NiBa3O4 (R-3c), substitutional potassium on the barium site, site fraction 1/12; RS-DDH (remark: doubtful); theoretical widest gap near the Fermi level 1.761 eV
BeSrAsH (P4/nmm), neutral oxygen at an interstitial site, 32 atoms per supercell; r²SCAN; theoretical widest gap near the Fermi level 1.449 eV; theoretical gap between filled and empty levels 1.449 eV
Ba3SiO5 (P-43m); r2SCAN+rVV10+SOC; theoretical widest gap near the Fermi level 3.350 eV; theoretical gap between filled and empty levels 3.350 eV
RuAgKF6 (P312), neutral potassium interstitial, 27 atoms per supercell; HSE06 (remark: doubtful); theoretical widest gap near the Fermi level 1.543 eV
SrHOI (C2/m), substitutional bromine on the iodine site, doped with 12.5% bromine; RS-DDH; theoretical widest gap near the Fermi level 6.010 eV; theoretical gap between filled and empty levels 6.010 eV
NiCN2 (Cmcm), neutral C-on-Ni antisite, 32-atom cell; B3LYP (remark: doubtful: the run may have ended in a false, metastable or unconverged electronic or spin state); theoretical widest gap near the Fermi level 1.897 eV; theoretical gap between filled and empty levels 1.897 eV; net spin moment of the cell 0.000 μB
Al4In3P6As (Cm), substitutional lead on the aluminum site (site 3 of 4), site fraction 1/12; HSE06; theoretical widest gap near the Fermi level 1.343 eV; theoretical gap between filled and empty levels 0.000 eV
AlIn6Sb7 (P1); r²SCAN; theoretical widest gap near the Fermi level 0.297 eV; theoretical gap between filled and empty levels 0.297 eV
As2Se3 (C2/m); HSE06; theoretical widest gap near the Fermi level 1.080 eV; theoretical gap between filled and empty levels 1.080 eV [measured: As2Se3 (amorphous): optical gap 1.73 eV (optical absorption and reflectivity)]
Ge3SSeTe (P1), neutral antisite tellurium on the selenium sublattice (3-fold site), 36 atoms per supercell; LC-ωPBE; theoretical widest gap near the Fermi level 3.997 eV; theoretical gap between filled and empty levels 3.997 eV
kesterite ZnCu2GeS4; HISS; theoretical widest gap near the Fermi level 2.453 eV; theoretical gap between filled and empty levels 2.453 eV [measured: band gap 2.25 eV (single crystal, spectroscopic ellipsometry at room temperature)]
Ti2Fe3Sb2 (R3m); PBEsol; theoretical widest gap near the Fermi level 0.628 eV; theoretical gap between filled and empty levels 0.628 eV
PdBaCl4 (Pbcn), substitutional silver on the palladium site, site fraction 1/4; HSE06; theoretical widest gap near the Fermi level 2.244 eV; theoretical gap between filled and empty levels 1.656 eV; net spin moment of the cell 1 μB; largest spin moment on one atom 0.401 μB
Mo2TiS5Se, substitutional iodine on the sulfur site (site 1 of 5) in a sheet, site fraction 1/15; rMS-RPBEl; theoretical widest gap near the Fermi level 0.719 eV; theoretical gap between filled and empty levels 0.000 eV
Al3Ga3N5P (Cm); HSE06; theoretical widest gap near the Fermi level 0.896 eV; theoretical gap between filled and empty levels 0.896 eV
HfAg3F7 (Cm), substitutional chlorine on the fluorine site (site 2 of 5), doped with 3.57% chlorine; r²SCAN; theoretical widest gap near the Fermi level 1.911 eV; theoretical gap between filled and empty levels 1.911 eV
rhombohedral TiBaO3 (R3m), substitutional cesium on the barium site, site fraction 1/7; HSE06; theoretical widest gap near the Fermi level 4.019 eV; theoretical gap between filled and empty levels 0.000 eV [measured: undoped TiBaO3 (P4mm): band gap 3.05 eV (approximate value)]
Al7GaP7As (Cm); HSE06; theoretical widest gap near the Fermi level 2.216 eV; theoretical gap between filled and empty levels 2.216 eV
CaKClBr2 (Cmcm), substitutional rubidium on the potassium site, site fraction 1/6; DD-PBE0; theoretical widest gap near the Fermi level 7.487 eV; theoretical gap between filled and empty levels 7.487 eV
Ba2NH (P-3m1); LDA; theoretical widest gap near the Fermi level 1.431 eV; theoretical gap between filled and empty levels 1.431 eV
HfAg2Cs2Se4 (C222), neutral cesium vacancy, 36 atoms per supercell; HSE06; theoretical widest gap near the Fermi level 2.691 eV; theoretical gap between filled and empty levels 0.000 eV
Tl2LaRbBr6 (R3), substitutional barium on the rubidium site, site fraction 1/4; r²SCAN; theoretical widest gap near the Fermi level 4.231 eV; theoretical gap between filled and empty levels 0.000 eV
Pt2Sn3S10 (C2/m), substitutional chlorine on the sulfur site (site 1 of 5), site fraction 1/30; LDA; theoretical widest gap near the Fermi level 1.110 eV; theoretical gap between filled and empty levels 0.000 eV
AgC4N3 (Ima2), substitutional boron on the nitrogen site (site 2 of 2), doped with 16.7% boron; HSE06+D3(BJ) (remark: doubtful); theoretical widest gap near the Fermi level 2.143 eV